A (11-23)-oriented surface of rhombohedral Cd5Te4S in R3m was studied in r2SCAN+rVV10, where its surface energy equals 0.43 J/m².
tetragonal NaLi10Ca4NbSi4S20 in I-42m was studied in r2SCAN+rVV10, where its formation energy equals -1.48 eV per atom.
Within DFT-r2SCAN, tetragonal B4As3P in I-42m is found to have a bulk modulus of 148 GPa.
Within DFT-r2SCAN, CsRb5BaBi4Zr4O18 in P3m1 is found to have a bulk modulus of 57 GPa.
monoclinic YCuO2 in P21/m was studied in r2SCAN+U, for its lowest face, where its surface energy equals 0.37 J/m² and its ionisation energy of the face equals 5.15 eV.
The (131) surface of V2MoC3 in C2/m was studied in DFT-r2SCAN, where its surface energy equals 1.26 J/m².
orthorhombic K3TaO4 in Pnma was studied in DFT-r2SCAN, where its shear modulus equals 18 GPa and its Young's modulus equals 47 GPa.
orthorhombic NbNi3 in Pmmn was studied in DFT-r2SCAN, where its magnetic moment equals 0.00 μB per atom.
Ta14TlGa3SnC10 in P3m1 was studied in DFT-r2SCAN, where its volume equals 13.6 Å³ per atom.
cubic BaSrPdTiO6 in F-43m was studied in DFT-r2SCAN, where its formation energy equals -2.51 eV per atom.
rhombohedral Y4Co7Ga in R-3m was studied in DFT-r2SCAN, where its volume equals 16.1 Å³ per atom.
ZrZnAlGe in I-4m2 was studied in DFT-r2SCAN, where its density equals 6.20 g/cm³, its energy above competing phases equals 60 meV/atom, its cohesive energy equals 4.09 eV/atom and its states at Fermi level equals 0.23 per eV per atom.
hexagonal LaMgPd in P-62m was studied in r2SCAN+rVV10, where its density equals 6.30 g/cm³, its energy above competing phases equals -10 meV/atom, its cohesive energy equals 4.13 eV/atom and its states at Fermi level equals 0.71 per eV per atom.
Within DFT-HSE06, LiZn2AlS4 in Pc is found to have a calculated least direct gap of 4.14 eV.
monoclinic Li3Cr2VO6 in C2/m was studied in r2SCAN+U, where its volume equals 8.8 Å³ per atom.
Within the study of adsorption in HSE06 (starting from r2SCAN's structures), a (100)-oriented surface of kyawthuite (BiSbO4) (slab: large) is found to have an adsorption energy of H2O by HSE06 of -0.62 eV.
MgHf(BO3)2 in R-3 was studied in r2SCAN+rVV10, where its volume equals 9.7 Å³ per atom.
orthorhombic CsSi17P3 in Pmmn was studied in r2SCAN+rVV10, where its formation energy equals -0.12 eV per atom.
Within r2SCAN+rVV10, Gd2O2Te in I4/mmm is found to have a formation energy of -3.24 eV per atom.
Within DFT-r2SCAN, LiRh3O6 in Cm is found to have a volume of 10.2 Å³ per atom.
Within r2SCAN+rVV10, orthorhombic Mn2Ta3S6 in C2221 is found to have a density of 7.65 g/cm³, an energy above competing phases of 50 meV/atom, a cohesive energy of 5.73 eV/atom and a states at Fermi level of 0.09 per eV per atom.
Cs2PdTe2 in Pmmn was studied in GLLB-SC, where its calculated excess of the least direct gap over the band gap in GLLB-SC equals 0.62 eV.
Sr3Ga3Ge2TaO14 in P321 was studied in DFT-r2SCAN, where its density equals 5.42 g/cm³, its energy above competing phases equals -19 meV/atom and its cohesive energy equals 5.58 eV/atom.
V2O5 in Fdd2 was studied in DFT-HSE06, where its calculated least direct gap equals 4.04 eV. As measured, V2O5 (Pmmn) has a smallest direct gap of 2.3 eV (powder, diffuse reflectance).
Within DFT-r2SCAN, orthorhombic SmPd2Pb in Pmma (remark: 4f moments left out) is found to have a magnetic moment of 0.00 μB per atom.
Within r2SCAN+rVV10, trigonal Na3Bi4Te8 in P-3m1 is found to have a density of 6.52 g/cm³, an energy above competing phases of 40 meV/atom, a cohesive energy of 2.76 eV/atom and a states at Fermi level of 0.43 per eV per atom.
Within DFT-r2SCAN, Pt6PbSn in Fm-3m is found to have a density of 18.57 g/cm³, a cohesive energy of 5.27 eV/atom and a states at Fermi level of 0.30 per eV per atom.
Within r2SCAN+rVV10, tetragonal MgGa2S4 in I-42m is found to have a formation energy of -1.06 eV per atom.
Within DFT-r2SCAN, orthorhombic MgSi2B12 in Aem2 is found to have a volume of 9.4 Å³ per atom. When MgSi2B12 (Pnma) is measured, the volume is 9.35 Å³/atom (diffraction).
Within DFT-HSE06, orthorhombic Gd7AlTaV7O32 in Fmm2 (remark: the magnetic order is undecided) is found to have a magnetic moment of 0.15 μB per atom.
Within DFT-r2SCAN, B at an interstitial site (B_i) in cubic Y8Rh3Pt21 in Fm-3m is found to have a binding energy of one added B atom of 3.11 eV, a volume that one added B atom takes up of 4.4 Å³ and a change of the cell's net moment with one B atom added of 2.14 μB.
Within r2SCAN+rVV10, for its lowest face, rhombohedral Na2Sr3LaCuZn4Si5 in R3m is found to have a surface energy of 0.25 J/m² and a work function of 1.74 eV.